First-principles data

Compound, Symmetry, System, Method, Remark, Result, experimental value
AlGaCu2Te4, "I-42m, No. 121", "Li_Cu, sublattice concentration 1/8", mBEEF, -, calculated maximum bandgap in the neighbourhood of the Fermi energy 0.577 eV; calculated highest occupied to lowest unoccupied eigenvalue gap 0.577 eV, "AlGaCu2Te4 (alloy, I-42d): band gap 1.65 eV (film, optical absorption)"
Al2In3AsSb4, "Imm2, No. 44", "neutral Vac_Sb (site 3 of 4), periodic cell with 30 atoms", HSE, "doubtful: a missing or small moment may come from starting with too little spin, or none", calculated maximum bandgap in the neighbourhood of the Fermi energy 0.210 eV; calculated highest occupied to lowest unoccupied eigenvalue gap 0.000 eV; net spin magnetization integrated over the cell 0.000 μ_B; max. atomic spin moment ms 0.000 μ_B, -
LaY5N6, C2/m, "Gd substituting for La, 1 in 4", r²SCAN, -, calculated maximum bandgap in the neighbourhood of the Fermi energy 0.544 eV; calculated highest occupied to lowest unoccupied eigenvalue gap 0.544 eV, -
SiO2, "Ibam, No. 72", "Ir_Si (site 1 of 2), sublattice concentration 1/12", HSE, -, calculated maximum bandgap in the neighbourhood of the Fermi energy 2.514 eV; calculated highest occupied to lowest unoccupied eigenvalue gap 2.514 eV; net spin magnetization integrated over the cell 1 μ_B; max. atomic spin moment ms 0.479 μ_B, "undoped SiO2 (amorphous, fused silica): band gap 9.0 eV (298 K)"
SnPb3Se4, "Pmn2_1, No. 31", -, BEEF-vdW, -, calculated maximum bandgap in the neighbourhood of the Fermi energy 0.411 eV; calculated highest occupied to lowest unoccupied eigenvalue gap 0.411 eV, -
LaKGeSe4, "P2_1, No. 4", -, HSE, -, calculated maximum bandgap in the neighbourhood of the Fermi energy 2.621 eV; calculated highest occupied to lowest unoccupied eigenvalue gap 2.621 eV, -
HfBaAs2O8, "P-3, No. 147", "Bi_As, 25% Bi-doped", r²SCAN, doubtful, calculated maximum bandgap in the neighbourhood of the Fermi energy 2.325 eV, -
KNa2Au3P2, R-3m, "As substituting for P, 1 in 16", optB86b-vdW, -, calculated maximum bandgap in the neighbourhood of the Fermi energy 0.381 eV; calculated highest occupied to lowest unoccupied eigenvalue gap 0.381 eV, -
Rb4KH5, R-3m, "Ca substituting for Rb (site 2 of 2), 1 in 12", HSE, -, calculated maximum bandgap in the neighbourhood of the Fermi energy 3.769 eV; calculated highest occupied to lowest unoccupied eigenvalue gap 0.000 eV, -
beta-MgMoO4, C2/m, -, B3LYP, -, calculated maximum bandgap in the neighbourhood of the Fermi energy 5.598 eV; calculated highest occupied to lowest unoccupied eigenvalue gap 5.598 eV, "optical gap 4.97 eV (the energy at which the edge's Urbach tails converge, from 100 to 500 K, by optical absorption, on a single crystal)"
Zn4SSe3, "P-43m, No. 215", "neutral Zn_i, periodic cell with 32 atoms", sX-LDA, -, calculated maximum bandgap in the neighbourhood of the Fermi energy 1.690 eV; calculated highest occupied to lowest unoccupied eigenvalue gap 0.000 eV, -
ilmenite TiNiO3, "R-3, No. 148", "Cl_O, sublattice concentration 1/24", HSE, not the ground state; doubtful, calculated maximum bandgap in the neighbourhood of the Fermi energy 2.820 eV; calculated highest occupied to lowest unoccupied eigenvalue gap 0.836 eV; net spin magnetization integrated over the cell 15 μ_B; max. atomic spin moment ms 1.722 μ_B, -
WCaO4, "P2/c, No. 13", "Ag_Ca, sublattice concentration 1/4", DD-RSH-CAM, doubtful, calculated maximum bandgap in the neighbourhood of the Fermi energy 3.188 eV, -
MgRa2Sb2, "Ibam, No. 72", "neutral Vac_Sb, periodic cell with 30 atoms", r²SCAN, -, calculated maximum bandgap in the neighbourhood of the Fermi energy 0.744 eV; calculated highest occupied to lowest unoccupied eigenvalue gap 0.000 eV, -
Cd4S3Se, P-4m2, "neutral Se vacancy, 32-atom cell", GGA-PBEsol, -, calculated maximum bandgap in the neighbourhood of the Fermi energy 1.284 eV; calculated highest occupied to lowest unoccupied eigenvalue gap 1.284 eV, -
Li4SSe, "P4/mmm, No. 123", "N_S, sublattice concentration 1/4", RS-DDH, doubtful, calculated maximum bandgap in the neighbourhood of the Fermi energy 2.186 eV, -
wolframite-type WMgO4, -, -, AM05, -, calculated maximum bandgap in the neighbourhood of the Fermi energy 3.294 eV; calculated highest occupied to lowest unoccupied eigenvalue gap 3.294 eV, "band gap 4.06 eV (wolframite, monoclinic)"
ZrHf5N4O6, "Cm, No. 8", -, DFT-LDA, -, calculated maximum bandgap in the neighbourhood of the Fermi energy 2.939 eV; calculated highest occupied to lowest unoccupied eigenvalue gap 2.939 eV, -
monoclinic Gd2O3, C2/m, -, r²SCAN, -, calculated maximum bandgap in the neighbourhood of the Fermi energy 3.947 eV; calculated highest occupied to lowest unoccupied eigenvalue gap 3.947 eV, "optical gap 5.1 eV (roughly, at an unstated temperature, by electron energy-loss spectroscopy, on a thinned polycrystal)"
24R-SiC, -, -, HSE12, -, calculated maximum bandgap in the neighbourhood of the Fermi energy 2.943 eV; calculated highest occupied to lowest unoccupied eigenvalue gap 2.943 eV, "band gap 2.73 eV (24R, 8 K, exciton energy gap)"
In2Sc3Y3N8, "Pm, No. 6", -, r²SCAN+rVV10, -, calculated maximum bandgap in the neighbourhood of the Fermi energy 0.917 eV; calculated highest occupied to lowest unoccupied eigenvalue gap 0.917 eV, -
Al3In5P3As5, "Pm, No. 6", "Sb_As (site 5 of 5), sublattice concentration 1/10", r²SCAN+SOC, -, calculated maximum bandgap in the neighbourhood of the Fermi energy 0.996 eV; calculated highest occupied to lowest unoccupied eigenvalue gap 0.996 eV, -
In2Sc3YN6, "C2, No. 5", "Hg_In (site 1 of 2), 25% Hg-doped", HISS, -, calculated maximum bandgap in the neighbourhood of the Fermi energy 2.152 eV; calculated highest occupied to lowest unoccupied eigenvalue gap 0.811 eV; net spin magnetization integrated over the cell 1 μ_B; max. atomic spin moment ms 0.221 μ_B, -
chalcopyrite ZnGeAs2, I-42d, "Sn substituting for Ge, 1 in 8", mBJ, -, calculated maximum bandgap in the neighbourhood of the Fermi energy 1.055 eV; calculated highest occupied to lowest unoccupied eigenvalue gap 1.055 eV, undoped ZnGeAs2 (I-42d): band gap 1.15 eV
TiS3, "P2_1/m, No. 11", "Ir_S (site 2 of 3), sublattice concentration 1/24", HSE06+D3(BJ), doubtful, calculated maximum bandgap in the neighbourhood of the Fermi energy 0.901 eV, undoped TiS3 (P21/m): band gap 1.07 eV (optical absorption)
Tl2LaRbI6, "R3, No. 146", "Cd_Tl (site 1 of 2), sublattice concentration 1/6", DD-RSH-CAM, -, calculated maximum bandgap in the neighbourhood of the Fermi energy 1.767 eV; calculated highest occupied to lowest unoccupied eigenvalue gap 1.570 eV; net spin magnetization integrated over the cell 1 μ_B; max. atomic spin moment ms 0.481 μ_B, -
RhAsP, P1, "neutral Rh-on-P antisite (site 2 of 2), 36-atom cell", B3PW91, -, calculated maximum bandgap in the neighbourhood of the Fermi energy 1.130 eV; calculated highest occupied to lowest unoccupied eigenvalue gap 1.130 eV, -
HfBa4O6, "R-3c, No. 167", -, HSE, -, calculated maximum bandgap in the neighbourhood of the Fermi energy 4.512 eV; calculated highest occupied to lowest unoccupied eigenvalue gap 4.512 eV, -
Zn3Cd5Se2Te6, "R3m, No. 160", "neutral Vac_Zn (next to 3 Se and 1 Te), periodic cell with 48 atoms", DFT-LDA, -, calculated maximum bandgap in the neighbourhood of the Fermi energy 0.582 eV; calculated highest occupied to lowest unoccupied eigenvalue gap 0.000 eV, -
epsilon-MoO3, -, "Pt_Mo, 25% Pt-doped", HISS, -, calculated maximum bandgap in the neighbourhood of the Fermi energy 1.397 eV; calculated highest occupied to lowest unoccupied eigenvalue gap 1.397 eV; net spin magnetization integrated over the cell 2 μ_B; max. atomic spin moment ms 1.212 μ_B, undoped MoO3 (Pnma): optical gap 3.05 eV
La4NS3Cl3, P63mc, "Ge substituting for N, 1 in 4", DD-PBE0, -, calculated maximum bandgap in the neighbourhood of the Fermi energy 1.415 eV; calculated highest occupied to lowest unoccupied eigenvalue gap 0.997 eV; net spin magnetization integrated over the cell 1 μ_B; max. atomic spin moment ms 0.295 μ_B, -
TeO3, "R-3c, No. 167", "Ta_Te, 12.5% Ta-doped", r²SCAN, -, calculated maximum bandgap in the neighbourhood of the Fermi energy 2.111 eV; calculated highest occupied to lowest unoccupied eigenvalue gap 0.000 eV, "undoped TeO3 (R-3c): optical gap 3.1 eV (at an unstated temperature, by diffuse reflectance)"